Crystal & Symmetry & Case & Method & Remark & Result & lab value \\
\hline
LaScO$_3$ & R3c, #161 & - & r2SCAN & - & average volume per atom 13.3 A^3/atom & LaScO3 (Pnma): volume 13.31 Å³/atom (diffraction) \\
Zr$_2$TaMo$_3$ & P2/m, #10 & - & PBEsol & - & average volume per atom 17.4 A^3/atom & - \\
NbMoRuPt & Pmmm, #47 & - & WC+SOC & - & density of electronic states g(E) within roughly 0.2 eV on either side of the Fermi level 0.782 states/eV per atom; mean magnitude of the group velocity on the Fermi surface 5.448 10⁵ m/s & - \\
Mg$_3$Te$_2$Se & Immm, #71 & - & r²SCAN+D3(BJ) & - & m$_h$* (harmonic average over directions) 0.504 m_e & - \\
Zr$_6$PtSb$_2$ & P-62m, #189 & +2.4% biaxial strain in the (11-20) plane & PBEsol & - & lowest zone-center optical phonon frequency (negative if imaginary) 91.73 cm-1 & - \\
Ba$_2$PdAuP$_2$ & P-6m2, #187 & at 4 GPa & HSE06 & - & computed bandgap 0.00 eV & - \\
kesterite Cu2ZnSnSe4 & I-4 & +1% biaxial strain in the (100) plane & vdW-DF3-opt1 & without LO-TO splitting & maximum zone-center phonon frequency (no LO-TO splitting) 217 cm-1 & unstrained Cu2ZnSnSe4 (I-4): highest zone-centre phonon 236 cm⁻¹ (powder, Raman) \\
ordered Ge$_{0.7}$Si$_{0.3}$ & Imm2, #44 & - & r2SCAN & - & average volume per atom 21.9 A^3/atom & - \\
LaScO$_2$Te & I4mm, #107 & - & HSE06 & - & computed bandgap 1.62 eV & - \\
Ga$_3$B$_2$P$_3$Sb$_2$ & R3m, #160 & +1% biaxial strain in the (0001) plane, other dimensions held & optB86b-vdW & - & computed bandgap 0.00 eV & - \\
Mg$_2$La$_2$Ag$_2$SiGe$_3$ & C2, #5 & - & r²SCAN+SOC & - & formation energy per atom -0.56 eV per atom & - \\
ScPd$_2$AgGa$_2$ & P-3m1, #164 & - & HSE06 & - & density of electronic states g(E) within roughly 0.2 eV on either side of the Fermi level 0.335 states/eV per atom & - \\
CsLuTeSe & R3m, #160 & - & LDA & doubtful: it includes the strain energy of another functional's geometry & formation energy per atom -1.49 eV per atom & - \\
NiPdSi$_4$ & P4/mmm, #123 & - & PBEsol & - & average volume per atom 14.5 A^3/atom & - \\
BeZnSe$_2$ & Pna2$_1$, #33 & at 1.5 GPa & r2SCAN & - & a-axis length 6.538 Å; b lattice parameter 7.600 Å; c 6.244 Å; ρ$_{calc}$ 4.974 g/cm^3; mean nearest-neighbour (NN) spacing 2.274 Å; shortest Be–X distance (X in the first shell) 2.218 Å & - \\
Y$_2$CN$_2$O$_2$ & P-3m1, #164 & +6.75% shear strain between [11-20] and [1-100] & r2SCAN & - & computed bandgap 4.30 eV & - \\